At the r²SCAN+rVV10 level, C19H17NO3 (P-1) shows a V/N of 9.1 Å3/atom. Experimentally, it has a volume of 9.63 Å³/atom (296 K, diffraction).
According to DFT-r2SCAN, Ni₅Te (C2/m) has an average net Bader charge per Ni atom of -0.02 e and an average net Bader charge per Te atom of 0.08 e.
At the DFT-r2SCAN level, Sr₂NiAgAs₂ (P-6m2) shows a plasma energy ħω_p of 3.16 eV, an RMS Fermi velocity of 4.05 ×10⁵ m/s, a resistivity–mean free path product (ρλ) of 25.6 ×10⁻¹⁶ Ω m², a smallest intraband plasma frequency of 0.46 eV, an ωp,max of 3.86 eV and a figure of merit ρλ along the optimal transport axis of 17.8 ×10⁻¹⁶ Ω m².
At the DFT-r2SCAN level, MnCrNbTe4 (Cm) shows a magnetization M of 0.00 μB/atom.